Compound	Symmetry	System	Method	Remark	Result	experiment
wurtzite CdTe	P63mc	-	WC	-	orientationally averaged effective hole mass (harmonic average) 0.164 m0	CdTe (F-43m): hole mass = 0.72 mₑ (of the heavy hole)
rutile GeO2	P42/mnm, tetragonal	-2.4% uniaxial strain along [001]	rigid-ion Morse (force field)	without LO-TO splitting	top zone-centre optical mode 982 cm-1	unstrained GeO2 (rutile, P42/mnm): highest zone-centre phonon = 870 cm⁻¹ (B2g Raman)
MgH4O2Cl2	C2/m, monoclinic	-	DFT-PBE	-	average volume per atom 14 Å^3/atom	volume = 12.65 Å³/atom (298 K, diffraction)
Sn2GeSi3N8	Pm	-3.6% uniaxial strain along [001]	HSE06@PBE	-	calculated minimum direct energy gap 3.258 eV	-
PtGe	P-3m1, trigonal	on the lattice of SnGe	DFT-r2SCAN	-	density of electronic states g(E) within roughly 0.2 eV on either side of the Fermi level 0.474 states/eV per atom	-
TaCo2	Fd-3m, cubic	+0.5% biaxial strain in the (111) plane	DFT-PBEsol	-	density of electronic states g(E) within roughly 0.2 eV on either side of the Fermi level 1.360 states/eV per atom; spin polarization near the Fermi level -20.13 %; maximum local spin moment 0.384 Bohr magnetons; total energy per atom referenced to zero strain 0.667 meV per atom	-
zinc-blende AlAs	F-43m, cubic	+0.75% biaxial strain in the (001) plane	DFT-PBE	-	static dielectric constant κ 12	unstrained AlAs (zincblende, F-43m): static permittivity = 10.1 (298 K)
Cd2HgZn3S6	P3m1	-	MACE-MPA-0+D3(BJ) (machine-learned potential)	-	formation energy from the elements -0.7 eV/atom	-